Calculated properties

1. cubic YLa3O in #221: r2SCAN mass density 6.187 g/cc, mean NN distance 2.811 Å, cell length a 5.193 Å, mean bond length at the Y site for 12-fold coordination 3.672 Å
2. NiSi2 in Fm-3m: PBEsol near-Fermi-level density of states (DOS, window half-width ≈ 0.4 eV) 0.296 states/eV per atom, Voigt–Reuss–Hill shear modulus 52.63 GPa, aggregate Young's modulus Y (VRH) 142.2 GPa, c11 199.6 GPa, c12 138.9 GPa, c44 76.10 GPa
3. monoclinic LiHg2InSe2S2 in #5, 1/1 superlattice: PBEsol hole effective mass (harmonic mean over directions) 0.220 m_e
4. ZrCuSiAs-type LaZnAsO in P4/nmm: DD-r2SCANH optical transition energy (median) 4.917 eV
5. HfTiTe4 in P2/m: r2SCAN+D3(BJ) mass density 7.084 g/cc, mean NN distance 2.801 Å, cell length a 6.626 Å, lattice constant b 3.876 Å, lattice constant c 6.725 Å, conventional unit-cell parameter β 90.06 ° [lab value: c = 6.578 Å (X-ray diffraction, on the paper's own axes)]
6. tetragonal Ca6Mg2CN in #123, 2/2 superlattice: PBEsol near-Fermi-level density of states (DOS, window half-width ≈ 0.4 eV) 0.842 states/eV per atom
7. trigonal Hf3Zr3MnInBi in #143, 2/2 superlattice: LDA near-Fermi-level density of states (DOS, window half-width ≈ 0.4 eV) 1.027 states/eV per atom
8. trigonal KNaCu2Te2 in #164: PET-OMAD-S (machine-learned potential) formation enthalpy -0.5 eV/atom
9. tetragonal Fe2Pt3Co in #123: EAM (force field) volume per atom 13 A^3/atom
10. monoclinic Zr2PtCo3Si2Ge2 in #6, 2/2 superlattice: r2SCAN mass density 8.686 g/cc, mean NN distance 2.380 Å, cell length a 7.787 Å, lattice constant b 3.887 Å, lattice constant c 9.547 Å, conventional unit-cell parameter β 90.11 °
11. tetragonal ZrPdPtSi2 in #119: BEEF-vdW volume per atom 16 A^3/atom
12. rhombohedral Ca4Cu3Ag3Ga2 in #166, 2/2 superlattice: r2SCAN+SOC near-Fermi-level density of states (DOS, window half-width ≈ 0.4 eV) 0.458 states/eV per atom
13. hexagonal La2NiCuAs2 in #187: r2SCAN near-Fermi-level density of states (DOS, window half-width ≈ 0.4 eV) 0.586 states/eV per atom, Voigt–Reuss–Hill shear modulus 50.24 GPa, aggregate Young's modulus Y (VRH) 128.4 GPa, c11 179.1 GPa, c12 79.80 GPa, c13 54.11 GPa
14. tetragonal RhAuCd2In2 in #123, 2/2 superlattice: r2SCAN near-Fermi-level density of states (DOS, window half-width ≈ 0.4 eV) 0.436 states/eV per atom
15. orthorhombic TiB (titanium monoboride) in #62: r2SCAN formation enthalpy -0.9 eV/atom [lab value: formation enthalpy = -167.2 kJ/mol (SHS calorimetry)]
16. monoclinic OsRuN4 in #10, 1/1 superlattice: MS-B86bl theoretical band gap 0.0 eV
17. hexagonal Sr2AgPdAu8 in #187, 2/2 superlattice: r2SCAN near-Fermi-level density of states (DOS, window half-width ≈ 0.4 eV) 0.336 states/eV per atom
18. monoclinic Ca2ZnCdP2 in #10, 2/2 superlattice: HSE06 onset energy of strong light absorption (abs. coeff. 10/μm) 2.421 eV, optical reflectivity at a wavelength of 589 nm 33.21 %, refractive index at 589 nm 3.716, imaginary part of the refractive index at 589 nm 0.121, refractive index at 193 nm 1.127, imaginary part of the refractive index at 193 nm 1.958
19. orthorhombic InGaP2 in #65, 3/3 superlattice: mBJ hole effective mass (harmonic mean over directions) 0.398 m_e
20. tetragonal NbMo4 in #87: SevenNet-0 (machine-learned potential) volume per atom 16 A^3/atom
21. tetragonal CrFeCoRu in #119, 1/1 superlattice: PBEsol (remark: doubtful) volume per atom 11 A^3/atom
22. rhombohedral Er2SbSe in #166: r2SCAN (remark: doubtful: the cells may be in different spin or electronic states, so their differences needn't come from the stated change) near-Fermi-level density of states (DOS, window half-width ≈ 0.4 eV) 1.435 states/eV per atom, spin polarization around the Fermi energy -94.11 %, largest local spin magnetic moment μ_spin 2.529 μ_B
23. tetragonal potassium niobate: EV93 optical reflectivity at a wavelength of 589 nm 18.62 %, refractive index at 589 nm 2.518, imaginary part of the refractive index at 589 nm 0.000, refractive index at 193 nm 1.328, imaginary part of the refractive index at 193 nm 0.454 [lab value: KNbO3 (Amm2): refractive index = 2.33 (at 633 nm)]
24. HfZrAl in Amm2, 1 + 1 superlattice: LDA near-Fermi-level density of states (DOS, window half-width ≈ 0.4 eV) 0.890 states/eV per atom